{"compound": "TlGaCl4 (thallium gallium chloride)", "space_group": "I41/a", "method": "PBEsol, harmonic", "minimum PBEsol ω_opt at Γ (< 0 if imaginary) [cm-1]": 25, "highest Γ-point phonon frequency without LO-TO splitting (PBEsol) [cm-1]": 349, "min ω_ph(q) over cell-doubling q (PBEsol, < 0 if imaginary) [cm-1]": 16, "GGA-PBEsol frequency of the leading phonon instability (negative, 0 if absent) [cm-1]": 0, "maximum phonon frequency (PBEsol) [cm-1]": 379, "PBEsol mean phonon frequency ⟨ω⟩ [cm-1]": 138}
{"compound": "LiNbSi2 (lithium niobium silicide)", "space_group": "I4/mmm", "method": "PBEsol, harmonic", "minimum PBEsol ω_opt at Γ (< 0 if imaginary) [cm-1]": 160, "highest Γ-point phonon frequency without LO-TO splitting (PBEsol) [cm-1]": 533, "min ω_ph(q) over cell-doubling q (PBEsol, < 0 if imaginary) [cm-1]": 143, "GGA-PBEsol frequency of the leading phonon instability (negative, 0 if absent) [cm-1]": 0, "maximum phonon frequency (PBEsol) [cm-1]": 545, "PBEsol mean phonon frequency ⟨ω⟩ [cm-1]": 293}
{"compound": "SrPt3P (strontium platinum phosphide)", "space_group": "P4mm", "method": "PBEsol, harmonic", "minimum PBEsol ω_opt at Γ (< 0 if imaginary) [cm-1]": 82, "highest Γ-point phonon frequency without LO-TO splitting (PBEsol) [cm-1]": 415, "min ω_ph(q) over cell-doubling q (PBEsol, < 0 if imaginary) [cm-1]": 51, "GGA-PBEsol frequency of the leading phonon instability (negative, 0 if absent) [cm-1]": 0, "maximum phonon frequency (PBEsol) [cm-1]": 425, "PBEsol mean phonon frequency ⟨ω⟩ [cm-1]": 152}
{"compound": "rock-salt NaF", "space_group": "Fm-3m", "lab value": "highest zone-centre phonon = 250.5 cm⁻¹", "method": "PBEsol, harmonic", "minimum PBEsol ω_opt at Γ (< 0 if imaginary) [cm-1]": 240, "highest Γ-point phonon frequency without LO-TO splitting (PBEsol) [cm-1]": 240, "min ω_ph(q) over cell-doubling q (PBEsol, < 0 if imaginary) [cm-1]": 141, "GGA-PBEsol frequency of the leading phonon instability (negative, 0 if absent) [cm-1]": 0, "maximum phonon frequency (PBEsol) [cm-1]": 401, "PBEsol mean phonon frequency ⟨ω⟩ [cm-1]": 218}
{"compound": "CuBO2", "space_group": "R-3m", "system": "element: Cu", "method": "PBEsol, harmonic", "minimum PBEsol ω_opt at Γ (< 0 if imaginary) [cm-1]": -212, "highest Γ-point phonon frequency without LO-TO splitting (PBEsol) [cm-1]": 910, "min ω_ph(q) over cell-doubling q (PBEsol, < 0 if imaginary) [cm-1]": -250, "GGA-PBEsol frequency of the leading phonon instability (negative, 0 if absent) [cm-1]": -307, "maximum phonon frequency (PBEsol) [cm-1]": 1064}
{"compound": "half-Heusler ThPtSn", "system": "element: Sn", "method": "PBEsol, harmonic", "minimum PBEsol ω_opt at Γ (< 0 if imaginary) [cm-1]": 113, "highest Γ-point phonon frequency without LO-TO splitting (PBEsol) [cm-1]": 143, "min ω_ph(q) over cell-doubling q (PBEsol, < 0 if imaginary) [cm-1]": 61, "GGA-PBEsol frequency of the leading phonon instability (negative, 0 if absent) [cm-1]": 0, "maximum phonon frequency (PBEsol) [cm-1]": 160, "PBEsol mean phonon frequency ⟨ω⟩ [cm-1]": 106}
{"compound": "LiLaSbAs", "space_group": "P4/nmm", "method": "PBEsol, harmonic", "minimum PBEsol ω_opt at Γ (< 0 if imaginary) [cm-1]": 60, "highest Γ-point phonon frequency without LO-TO splitting (PBEsol) [cm-1]": 402, "min ω_ph(q) over cell-doubling q (PBEsol, < 0 if imaginary) [cm-1]": 37, "GGA-PBEsol frequency of the leading phonon instability (negative, 0 if absent) [cm-1]": 0, "maximum phonon frequency (PBEsol) [cm-1]": 405, "PBEsol mean phonon frequency ⟨ω⟩ [cm-1]": 174}
{"compound": "Ir2BeGe2 (iridium beryllium germanide)", "space_group": "P-3m1", "system": "element: Ge", "method": "PBEsol, harmonic", "minimum PBEsol ω_opt at Γ (< 0 if imaginary) [cm-1]": 100, "highest Γ-point phonon frequency without LO-TO splitting (PBEsol) [cm-1]": 434, "min ω_ph(q) over cell-doubling q (PBEsol, < 0 if imaginary) [cm-1]": 54, "GGA-PBEsol frequency of the leading phonon instability (negative, 0 if absent) [cm-1]": 0, "maximum phonon frequency (PBEsol) [cm-1]": 434, "PBEsol mean phonon frequency ⟨ω⟩ [cm-1]": 182}
{"compound": "La4Si3 (lanthanum silicide)", "space_group": "I-43d", "method": "PBEsol, harmonic", "minimum PBEsol ω_opt at Γ (< 0 if imaginary) [cm-1]": 63, "highest Γ-point phonon frequency without LO-TO splitting (PBEsol) [cm-1]": 243, "min ω_ph(q) over cell-doubling q (PBEsol, < 0 if imaginary) [cm-1]": 45, "GGA-PBEsol frequency of the leading phonon instability (negative, 0 if absent) [cm-1]": 0, "maximum phonon frequency (PBEsol) [cm-1]": 255, "PBEsol mean phonon frequency ⟨ω⟩ [cm-1]": 138}
{"compound": "ScAuSi (scandium gold silicide)", "space_group": "F-43m", "system": "element: Au", "method": "PBEsol, harmonic", "minimum PBEsol ω_opt at Γ (< 0 if imaginary) [cm-1]": 220, "highest Γ-point phonon frequency without LO-TO splitting (PBEsol) [cm-1]": 268, "min ω_ph(q) over cell-doubling q (PBEsol, < 0 if imaginary) [cm-1]": 68, "GGA-PBEsol frequency of the leading phonon instability (negative, 0 if absent) [cm-1]": 0, "maximum phonon frequency (PBEsol) [cm-1]": 318, "PBEsol mean phonon frequency ⟨ω⟩ [cm-1]": 200}
{"compound": "LiRaBr3 (lithium radium bromide)", "space_group": "Pm-3m", "method": "PBEsol, harmonic", "minimum PBEsol ω_opt at Γ (< 0 if imaginary) [cm-1]": 30, "highest Γ-point phonon frequency without LO-TO splitting (PBEsol) [cm-1]": 284, "min ω_ph(q) over cell-doubling q (PBEsol, < 0 if imaginary) [cm-1]": -49, "GGA-PBEsol frequency of the leading phonon instability (negative, 0 if absent) [cm-1]": -49, "maximum phonon frequency (PBEsol) [cm-1]": 331, "ω_tilt of the octahedra (PBEsol, negative if imaginary) [cm-1]": -49}